{"compound": "Hf5Cd", "space_group": "No. 123", "system": "-1% axial strain in the [100] direction", "method": "r2SCAN", "volume [Å³/atom]": 21.9}
{"compound": "VPdAl2", "space_group": "No. 123", "method": "LDA", "volume [Å³/atom]": 13.7}
{"compound": "ScHfNbO6", "space_group": "No. 163", "method": "PBEsol", "static dielectric constant": 46.0}
{"compound": "MgCdZn4Se2Te4", "space_group": "No. 21", "system": "applied [100]–[010] shear of +1.2%", "method": "r2SCAN", "mean distance to the nearest neighbour [Å]": 2.598, "shortest distance from Zn to its first shell of neighbours [Å]": 2.515, "longest distance from Zn to its first shell of neighbours [Å]": 2.639}
{"compound": "Zr4CN3", "space_group": "No. 166", "system": "applied [0001]–[1-100] shear of +1.5%", "method": "r2SCAN", "density of states within about 0.2 eV of the Fermi level [states/eV per atom]": 0.295, "energy relative to the unstrained cell [meV/atom]": 1.557, "shear stress [GPa]": 2.710}
{"compound": "Al5P2AsSb2", "space_group": "No. 160", "method": "r2SCAN", "calculated smallest direct gap [eV]": 0.918}
{"compound": "RbMg4Sb3", "space_group": "No. 123", "system": "under 2 GPa pressure", "method": "HSE06", "calculated smallest direct gap [eV]": 1.405}
{"compound": "Ta5ZrCN2", "space_group": "No. 156", "method": "HSE06", "calculated band gap [eV]": 0.00}
{"compound": "Rb2PdOSe", "space_group": "No. 44", "method": "r2SCAN", "remark": "without LO-TO splitting", "highest zone-center phonon [cm-1]": 417}
{"compound": "ScAgCuIn", "space_group": "F-43m", "system": "+1% biaxial strain in the (001) plane", "method": "PBEsol", "lowest optical phonon at the zone centre (negative if imaginary) [cm⁻¹]": 102.8}
{"compound": "KPN2", "space_group": "No. 227", "system": "in the unit cell of RbPN2", "method": "MN12-SX", "calculated smallest direct gap [eV]": 3.631}
{"compound": "LiO", "space_group": "No. 136", "system": "+1.6% axial strain in the [100] direction", "method": "HSE06", "volume [Å³/atom]": 9.7, "lab value": "unstrained LiO (P63/mmc): volume = 8.47 Å³/atom (diffraction)"}
{"compound": "Ni6In5Sn", "space_group": "No. 155", "system": "applied [0001]–[1-100] shear of +0.75%", "method": "LDA", "density of states within about 0.4 eV of the Fermi level [states/eV per atom]": 0.552}
{"compound": "Ba3PtO4", "space_group": "No. 139", "method": "HISS", "remark": "without LO-TO splitting", "highest zone-center phonon [cm-1]": 666}
{"compound": "Ge4AsP3", "space_group": "No. 107", "method": "r2SCAN", "density of states within about 0.2 eV of the Fermi level [states/eV per atom]": 0.200}
{"compound": "La6MoS12", "space_group": "No. 148", "method": "HSE06", "calculated band gap [eV]": 1.02}
{"compound": "LaY3Sb2Se2", "space_group": "No. 6", "method": "vdW-DF-cx", "volume [Å³/atom]": 27.4}
{"compound": "FeRuRhGe", "space_group": "F-43m", "method": "HSE06", "magnetic moment [μB/atom]": 1.25}
{"compound": "CaMoN2", "space_group": "No. 194", "method": "HSE06", "volume [Å³/atom]": 11.0}
{"compound": "YSc2AlN4", "space_group": "No. 166", "system": "(10-10) in-plane biaxial strain of -1.6%", "method": "PET-OMat-S (machine-learned potential)", "volume [Å³/atom]": 11.3}
{"compound": "Sc4SnSiO4", "space_group": "No. 65", "method": "MACE-MPA-0 (machine-learned potential)", "remark": "doubtful: the cell and its end members may not have kept one structure", "energy of mixing from Sc2SnO2 and Sc2SiO2 in the I4/mmm structure [meV/atom]": -5.498}
{"compound": "HfTi3O8", "space_group": "No. 21", "method": "PBEsol", "remark": "without LO-TO splitting", "highest zone-center phonon [cm-1]": 828}
{"compound": "Sr3In4O9", "space_group": "No. 146", "method": "WC", "calculated smallest direct gap [eV]": 1.780}
{"compound": "B4P3Sb", "space_group": "No. 156", "system": "-0.5% axial strain in the [1-100] direction", "method": "PBEsol", "remark": "without LO-TO splitting", "highest zone-center phonon [cm-1]": 791}
{"compound": "Ba2GeS2Se2", "space_group": "No. 11", "method": "PBEsol", "electron effective mass [m_e]": 0.44}
{"compound": "Hf3TiP4", "space_group": "P3m1", "system": "at 2.5 GPa", "method": "MACE-MPA-0 (machine-learned potential)", "remark": "without LO-TO splitting", "highest zone-center phonon [cm-1]": 360}
{"compound": "CdZn3Te4", "space_group": "No. 115", "system": "(001) in-plane biaxial strain of +1.6%", "method": "r²SCAN+D3(BJ)", "calculated smallest direct gap [eV]": 1.477}
{"compound": "ZnSiN2", "space_group": "No. 122", "system": "(001) in-plane biaxial strain of +1%", "method": "PET-OMAD-S (machine-learned potential)", "energy relative to the unstrained cell [meV/atom]": 1.673, "mean in-plane stress, positive in tension [GPa]": 2.617}
{"compound": "YNiGe", "space_group": "No. 129", "method": "MACE-MPA-0 (machine-learned potential)", "lowest optical phonon at the zone centre (negative if imaginary) [cm⁻¹]": 80.59}
{"compound": "HfPt2Se5Te", "space_group": "Cm", "method": "r²SCAN+SOC", "remark": "doubtful: it includes the strain energy of another functional's geometry", "formation energy [eV/atom]": -0.70}
{"compound": "LaNbO4", "space_group": "No. 13", "method": "HSE06", "calculated smallest direct gap [eV]": 5.211, "lab value": "LaNbO4 (C2/c): optical gap = 4.35 eV (from a fit that allows for excitons, at an unstated temperature, by diffuse reflectance, on a powder)"}
{"compound": "MoNi", "space_group": "No. 11", "method": "mBEEF", "formation energy [eV/atom]": -0.01}